DFT results

silver aluminate (AgAlO2) in Pna21, no. 33
functional: MACE-MPA-0 (machine-learned potential)
atomic volume: 13 A^3/atom
observed: volume 12.73 Å³/atom (diffraction)

A15 V3Ge in Pm-3n, no. 223
functional: hybrid DFT (HSE06)
atomic volume: 13 A^3/atom
observed: volume 13.55 Å³/atom (diffraction)

TaNi2 in Cmcm, on the lattice of TaPt2
functional: hybrid DFT (HSE06)
computed energy gap: 0.0 eV

Ni3InSn2 in P6/mmm, no. 191, +1.5% (0001) biaxial strain
functional: hybrid DFT (HSE06)
density of states within about 0.2 eV of the Fermi energy: 0.217 states/eV per atom
ΔE vs. the undeformed cell: 5.552 meV/atom
average in-plane stress (σxx + σyy)/2 (tensile > 0): 3.444 GPa

FrInS2 in C2/c, no. 15
functional: DFT (r2SCAN)
hole eff. mass (directional harmonic avg.): 1.468 m0

GaSeS in Pmna, no. 53
functional: HISS
computed energy gap: 2.6 eV

ScInAl2N4 in P-4m2, no. 115
functional: DFT (PBEsol)
static refractive index n(0) averaged over directions: 2.445
extraordinary minus ordinary refractive index: 0.034

BaMgHfSe4 in P4/nbm
functional: PET-OMAD-S+D3(BJ) (machine-learned potential)
softest optical mode frequency at q = 0 (negative if unstable): 29.01 cm-1

Ag2CaPbCl6 in R3, no. 146
functional: DFT (PBEsol)
compression modulus: 38 GPa

Mg2HfTiN4 in P2/m, no. 10, under uniaxial strain of +1% in the [001] direction
functional: hybrid DFT (HSE06)
computed energy gap: 1.6 eV

hafnium(IV) nitride (Hf3N4) in R-3m, no. 166
functional: evGW0@r²SCAN
computed energy gap: 1.7 eV
observed: Hf3N4 (I-43d): band gap 1.8 eV (at an unstated temperature, by x-ray absorption and emission)

Sc3Ni2Cd in P4/mmm
functional: DFT-LDA
remark: doubtful: it includes the strain energy of another functional's geometry
E_form: -0.5 eV per atom